HfTiSe4 [P2/m] was studied in r2SCAN+rVV10, where its average volume per atom equals 23.7 Å³ per atom.
HgAu5Sr [I-4m2, #119] was studied in r²SCAN, where its average volume per atom equals 20.9 Å³ per atom.
Within HSE06+D3, CdSbP [C2] is found to have an average volume per atom of 25.0 Å³ per atom.
Within r²SCAN, MgZr6Pb [P-6m2] is found to have an average volume per atom of 22.8 Å³ per atom.
Ga7Au12La2 [P-3, #147] was studied in r²SCAN, where its average volume per atom equals 19.2 Å³ per atom.
Co2Zr3Sc [Fd-3m, #227] was studied in r²SCAN, where its average volume per atom equals 18.5 Å³ per atom.
MoSiO5 [C2/c, #15] was studied in HSE, where its average volume per atom equals 12.6 Å³ per atom.
HgTi11B24 [R-3m, #166] was studied in r²SCAN, where its average volume per atom equals 8.8 Å³ per atom.
Within r²SCAN, Ca2Ga3Si [Pmm2] is found to have an average volume per atom of 22.2 Å³ per atom.
Within r²SCAN, KSi2P3 [C2/c, #15] is found to have an average volume per atom of 22.6 Å³ per atom. In the lab, KSi2P3 (C2/c) shows a volume of 22.44 Å³/atom (296 K, diffraction).
SrBa2SeO6 [Fm-3m, #225] was studied in r²SCAN, where its average volume per atom equals 14.7 Å³ per atom.
Within r²SCAN, Fe5Ni [Cmmm] is found to have an average volume per atom of 11.6 Å³ per atom.
Within r²SCAN, Pd32O [P-43m, #215] (non-spin-polarized) is found to have an average volume per atom of 14.8 Å³ per atom.
Within r2SCAN+rVV10, rubidium cadmium trichloride (RbCdCl3) [Pnma, #62] is found to have an average volume per atom of 26.6 Å³ per atom. Experiment gives it a volume of 26.90 Å³/atom (diffraction).
Within HSE, In2Ag2GeSe6 [Cc, #9] is found to have an average volume per atom of 27.3 Å³ per atom. As measured, it has a volume of 25.76 Å³/atom (diffraction).
Within r²SCAN, Ir2LaBa3O9 [P6_3/mmc, #194] is found to have an average volume per atom of 15.4 Å³ per atom.
La4N3F [R-3m, #166] was studied in r²SCAN, where its average volume per atom equals 18.4 Å³ per atom.
Within r²SCAN, AlLa3O6 [Cmc2_1, #36] is found to have an average volume per atom of 15.6 Å³ per atom.
Within r²SCAN, AlPO4 [I-4] is found to have an average volume per atom of 15.4 Å³ per atom. Experimentally, it has a volume of 12.94 Å³/atom (diffraction).
Cu2ZrSi2 [I4/mmm, #139] was studied in r²SCAN, where its average volume per atom equals 14.2 Å³ per atom.
Within r²SCAN, Cu2InAlSeS3 [P1] is found to have an average volume per atom of 20.5 Å³ per atom.
ZnCu2SiSe3S [Cm, #8] was studied in r2SCAN+rVV10, where its average volume per atom equals 20.0 Å³ per atom.
Within r2SCANh, CaBe8Cd7Sn16P32 [P-4] is found to have an average volume per atom of 22.6 Å³ per atom.
Pd7Mo [C2/m, #12] was studied in r²SCAN, where its average volume per atom equals 14.8 Å³ per atom.
Within HSE06+D3, SrSbS2F [P4/nmm, #129] is found to have an average volume per atom of 20.9 Å³ per atom.
Within r²SCAN, CoFeMn2P2 [Pmc2_1, #26] is found to have an average volume per atom of 11.7 Å³ per atom.
Within r²SCAN, YCoPO [P4/nmm] is found to have an average volume per atom of 14.4 Å³ per atom.
Within r²SCAN, Hf5C4O [C2/m] is found to have an average volume per atom of 12.4 Å³ per atom.
YGG (Y3Ga5O12) [Ia-3d, #230] was studied in HSE, where its average volume per atom equals 11.6 Å³ per atom. Experiment gives it a volume of 11.55 Å³/atom (diffraction).
Within r2SCANh, AlAg8As7Se16 [P-1, #2] (non-spin-polarized) is found to have an average volume per atom of 22.6 Å³ per atom.
Within r²SCAN, Ba3Ni2O7 [I4/mmm] is found to have an average volume per atom of 13.5 Å³ per atom.
Within r2SCAN+rVV10, CdI2-type rhodium ditelluride is found to have an average volume per atom of 24.0 Å³ per atom. As measured, RhTe2 (Pa-3) has a volume of 22.27 Å³/atom (diffraction).